{"formula": "Cu3HgC", "sg": "Pm-3m, #221", "xc": "MACE-MPA-0 (machine-learned potential)", "remark": "without LO-TO splitting", "highest-frequency Γ mode without LO–TO splitting [cm^-1]": 428}
{"formula": "Ta2CN", "sg": "P-6m2, #187", "case": "+1.2% uniaxial strain parallel to [0001]", "xc": "DFT-PBE", "remark": "without LO-TO splitting", "highest-frequency Γ mode without LO–TO splitting [cm^-1]": 647}
{"formula": "Al2Cu", "sg": "P-3m1", "case": "-1% biaxial strain in the (0001) plane", "xc": "DFT-PBEsol", "remark": "without LO-TO splitting", "highest-frequency Γ mode without LO–TO splitting [cm^-1]": 346}
{"formula": "GeSi5", "sg": "Imm2, #44", "case": "+3% uniaxial strain parallel to [001]", "xc": "revPBE", "remark": "without LO-TO splitting", "highest-frequency Γ mode without LO–TO splitting [cm^-1]": 480}
{"formula": "Pb2BiTaO6", "sg": "P4/mmm, #123", "xc": "SevenNet-0 (machine-learned potential)", "remark": "without LO-TO splitting", "highest-frequency Γ mode without LO–TO splitting [cm^-1]": 762}
{"formula": "C15 SrPd2", "sg": "Fd-3m, #227", "case": "in the SrRh2 lattice", "xc": "PET-MAD-S 1.6 (machine-learned potential)", "remark": "without LO-TO splitting", "highest-frequency Γ mode without LO–TO splitting [cm^-1]": 256}
{"formula": "InGaAlP3", "sg": "P3m1", "xc": "DFT-PBEsol", "remark": "without LO-TO splitting", "highest-frequency Γ mode without LO–TO splitting [cm^-1]": 430}
{"formula": "TaW", "sg": "Cmmm, #65", "case": "-2.4% (100) biaxial strain", "xc": "DFT-PBEsol", "remark": "without LO-TO splitting", "highest-frequency Γ mode without LO–TO splitting [cm^-1]": 211}
{"formula": "MgZn2S3", "sg": "P3m1, #156", "case": "+3% biaxial (0001) strain at constant perpendicular cell length", "xc": "PET-OMAD-S+D3(BJ) (machine-learned potential)", "remark": "without LO-TO splitting", "highest-frequency Γ mode without LO–TO splitting [cm^-1]": 363}
{"formula": "Mg2CdZn2O5", "sg": "Imm2, #44", "xc": "DFT-PBEsol", "remark": "without LO-TO splitting", "highest-frequency Γ mode without LO–TO splitting [cm^-1]": 588}
{"formula": "Cu2ZnHfSe4", "sg": "I-4, #82", "xc": "MACE-MPA-0 (machine-learned potential)", "remark": "without LO-TO splitting", "highest-frequency Γ mode without LO–TO splitting [cm^-1]": 223}
{"formula": "BaSrNbTiO6", "sg": "Pmmm, #47", "xc": "MACE-MPA-0 (machine-learned potential)", "remark": "without LO-TO splitting", "highest-frequency Γ mode without LO–TO splitting [cm^-1]": 585}
{"formula": "2H-gallium(III) antimonide", "xc": "PBE+D3(BJ)", "remark": "without LO-TO splitting", "highest-frequency Γ mode without LO–TO splitting [cm^-1]": 228, "expt.": "GaSb (zinc blende, F-43m): highest zone-centre phonon = 225.6 cm⁻¹ (Raman scattering)"}
{"formula": "indium(II) sulfide (InS)", "sg": "P-6m2, #187", "xc": "PBE+D3(BJ)", "remark": "without LO-TO splitting", "highest-frequency Γ mode without LO–TO splitting [cm^-1]": 291, "expt.": "InS (Pnnm): highest zone-centre phonon = 317.6 cm⁻¹ (single crystal, 300 K, Raman scattering)"}
{"formula": "lanthanum scandium oxide (LaScO3)", "sg": "P3m1, #156", "xc": "DFT-PBE", "remark": "without LO-TO splitting", "highest-frequency Γ mode without LO–TO splitting [cm^-1]": 566}
{"formula": "VZn3", "sg": "Pm-3m, #221", "case": "-1.5% (001) biaxial strain", "xc": "SevenNet-0 (machine-learned potential)", "remark": "without LO-TO splitting", "highest-frequency Γ mode without LO–TO splitting [cm^-1]": 221}
{"formula": "TaTeSe", "case": "free-standing 2D crystal", "xc": "DFT (LDA)", "remark": "without LO-TO splitting", "highest-frequency Γ mode without LO–TO splitting [cm^-1]": 245}
{"formula": "NaLiSiH6", "sg": "F-43m, #216", "case": "+0.5% uniaxial strain parallel to [111]", "xc": "DFT-PBE", "remark": "without LO-TO splitting", "highest-frequency Γ mode without LO–TO splitting [cm^-1]": 1895}
{"formula": "SbTaSe4", "sg": "Cmmm, #65", "xc": "MACE-MPA-0 (machine-learned potential)", "remark": "without LO-TO splitting", "highest-frequency Γ mode without LO–TO splitting [cm^-1]": 204}
{"formula": "GeCoSi", "sg": "F-43m", "xc": "SevenNet-0 (machine-learned potential)", "remark": "without LO-TO splitting", "highest-frequency Γ mode without LO–TO splitting [cm^-1]": 266}
{"formula": "A-type lanthanum sesquioxide", "case": "-1% uniaxial strain parallel to [0001]", "xc": "DFT-PBE", "remark": "without LO-TO splitting", "highest-frequency Γ mode without LO–TO splitting [cm^-1]": 429, "expt.": "unstrained La2O3 (P-3m1): highest zone-centre phonon = 408 cm⁻¹ (single crystal, Raman spectroscopy)"}
{"formula": "tantalum(IV) selenide (TaSe2)", "sg": "P63/mmc, #194", "xc": "rev-vdW-DF2", "remark": "without LO-TO splitting", "highest-frequency Γ mode without LO–TO splitting [cm^-1]": 259}
{"formula": "HfPd", "sg": "Cmcm", "xc": "DFT (r2SCAN)", "remark": "without LO-TO splitting", "highest-frequency Γ mode without LO–TO splitting [cm^-1]": 179}
{"formula": "CsCdI2Br", "sg": "Pmmm, #47", "case": "+2.4% uniaxial strain parallel to [010]", "xc": "PBEsol+D3", "remark": "without LO-TO splitting", "highest-frequency Γ mode without LO–TO splitting [cm^-1]": 137}